Computed values

Pd2Ga (Pnma) by r²SCAN+rVV10 -> formation energy -0.66 eV/atom; vs experiment: formation enthalpy -193 kJ/mol (give or take 0.021, by high-temperature direct synthesis calorimetry)